HfZr2S5Se (P3m1) | LDA | ΔH_f: -1.6 eV per atom
BN (F-43m), +3.6% uniaxial strain along [111] | r2SCAN | unit-cell edge length a: 3.651 Å | density ρ: 3.389 g/cm3 | nearest-neighbor distance averaged over all atoms: 1.566 Å | minimum first-shell distance around N: 1.566 Å | distance from nitrogen to the furthest atom in its first coordination sphere: 1.626 Å | average transverse strain: -0.240 %; vs lab value: BN (zinc blende, F-43m): a = 3.615 Å (high-pressure form); unstrained BN (cubic, F-43m): density = 3.48 g/cm³ (theoretical full density)
AgCoSeS (Cm) | PBEsol | bulk modulus: 95 GPa
BaGa₂MgZn (I4̄m2, No. 119), +2% uniaxial strain along [110] | PBEsol | average volume per atom: 23 Å^3/atom
As₄HfZr₂ (I4̄2d, No. 122) | PBEsol | bulk modulus: 128 GPa
CHf₆ (P3̄1m, No. 162) | LDA | N(E) within ~0.4 eV of E_F: 0.847 states/eV per atom
B1 BeO | PBEsol+D3(BJ) (remark: without LO-TO splitting) | highest Γ-point phonon frequency: 207 1/cm; vs lab value: BeO (bromellite, P63mc): highest zone-centre phonon = 1097 cm⁻¹ (Raman)
Ag₂BiCs (Pmmn, No. 59) | r2SCAN+rVV10 (remark: doubtful: it includes the strain energy of another functional's geometry) | ΔH_f: -0.2 eV per atom
Br₂Pb₃S₂ (C2/m, No. 12) | PBEsol | ΔH_f: -0.7 eV per atom
CdI2-type I₂V | LDA | maximum site-projected spin moment: 3.005 μ_B
Hg₅MgSe₄Te₂ (P3m1, No. 156) | PET-OMAD-S (machine-learned potential) (remark: without LO-TO splitting) | highest Γ-point phonon frequency: 248 1/cm
Hf₂In₃La (P4/mmm, No. 123) | PBEsol | average volume per atom: 24 Å^3/atom
Cs₂I₄InTl (P2/m, No. 10) | r2SCAN | CBM effective mass: 0.47 m_e
zinc-blende GaSb (F-43m) | mBJ | calculated min. direct gap: 0.818 eV; vs lab value: band gap = 0.67 eV (direct)
L12 MnPt₃ (Pm3̄m, No. 221), -1% biaxial strain in the (111) plane | SCAN | average volume per atom: 14 Å^3/atom; vs lab value: unstrained MnPt3 (Pm-3m): volume = 14.80 Å³/atom (diffraction)
AuB3 (P-6m2) | r2SCAN | density ρ: 10.10 g/cm3 | nearest-neighbor distance averaged over all atoms: 1.843 Å | unit-cell edge length a: 2.980 Å | c lattice constant: 4.907 Å | average of the 8 shortest interatomic distances from the Au site: 2.419 Å
AlC₂Ti (P6̄m2, No. 187) | HSE06 | calculated band gap: 0.0 eV
C₂Na₂Pd (P3̄m1, No. 164), -2.4% uniaxial strain along [0001] | HSE06 | average volume per atom: 18 Å^3/atom
Be5STe4 (R3m) | r2SCAN | lowest optical-branch frequency at the BZ center (negative for an imaginary mode): 49.99 1/cm
Ti5MoCo4 (P4/mmm), +1.5% biaxial strain in the (110) plane, other dimensions held | HSE06 | calculated band gap: 0.0 eV
Hf₄Mg₃Zr₂ (P1̄, No. 2) | PBEsol | N(E) within ~0.4 eV of E_F: 0.739 states/eV per atom | polycrystalline shear modulus in the Voigt-Reuss-Hill approximation: 49.12 GPa | modulus of elasticity (Hill average): 121.8 GPa | largest normal-mode wavenumber at the simulation cell's Brillouin-zone center: 243.9 1/cm | energy of mixing ΔE_mix (reference states: MgZr₂ and MgHf₂, both in space group R3̄m): 1.982 meV atom⁻¹ | Poisson's ratio (Voigt–Reuss–Hill average): 0.240
Au₂CuFrTe₂ (C2/m, No. 12) | r2SCAN+D3(BJ) (remark: doubtful) | mean high-frequency relative permittivity: 7.143 | mean long-wavelength refractive index: 2.673
K2SiAs2 (Ibam) | MACE-MPA-0+D3(BJ) (machine-learned potential) | average volume per atom: 29 Å^3/atom
B₂Fe₃Pd (Fmm2, No. 42) | PBEsol | N(E) within ~0.4 eV of E_F: 0.674 states/eV per atom | DOS spin polarization near E_F: -28.68 % | largest normal-mode wavenumber at the simulation cell's Brillouin-zone center: 552.7 1/cm | maximum site-projected spin moment: 2.182 μ_B